* CdI2-type tin(IV) selenide: r²SCAN+rVV10 computed smallest direct gap 1.207 eV [expt.: smallest direct gap 1.62 eV (optical measurement)]
* monoclinic YLaTa₂O₈ in C2: PBE volume 13.3 Å³ per atom
* trigonal TiTaAlC in P3̄m1: PBE density of states within about 0.2 eV of the Fermi level 0.274 states/eV per atom
* Al2SbAs in Ima2: PET-OMAD-S+D3(BJ) (machine-learned potential) bulk modulus 62 GPa
* B2 rhodium aluminide in Pm3̄m, at p = 15 GPa: PBE density of states within about 0.2 eV of the Fermi level 0.232 states/eV per atom, mean Fermi velocity 6.257 10⁵ m/s
* monoclinic Zn₆S₂Se₃Te in Cm: Stillinger-Weber (force field) bulk modulus 81 GPa
* SbTaS4 in P3m1: SCAN (remark: doubtful: it includes the strain energy of another functional's geometry) formation energy -0.55 eV per atom
* VTaO4 in Cmmm, on the lattice of CrTaO4: PBE bulk modulus 225 GPa
* orthorhombic PdSeS in Pca2₁, ε_[010] = -3%, uniaxial: rev-vdW-DF2 lattice constant a 5.722 Å, lattice constant b 7.163 Å, lattice constant c 5.797 Å, density 6.079 g/cm³, mean distance to the nearest neighbour 2.302 Å, shortest distance from Pd to its first shell of neighbours 2.368 Å
* BaLa3Sb3S in P-6m2: PBE density 4.926 g/cm³, mean distance to the nearest neighbour 3.060 Å, lattice constant a 5.515 Å, lattice constant c 12.18 Å, mean distance from the Sb site to its first shell of neighbours 3.216 Å
* Zr2Mo2C3Si in P63mc, -3% uniaxial strain along [0001], other dimensions held: r²SCAN density of states within about 0.4 eV of the Fermi level 0.335 states/eV per atom, energy relative to the unstrained cell 14.26 meV/atom, uniaxial stress, positive in tension -12.05 GPa
* hexagonal BaLi₂ in P6/mmm: PBEsol density of states within about 0.2 eV of the Fermi level 0.795 states/eV per atom, mean Fermi velocity 4.111 10⁵ m/s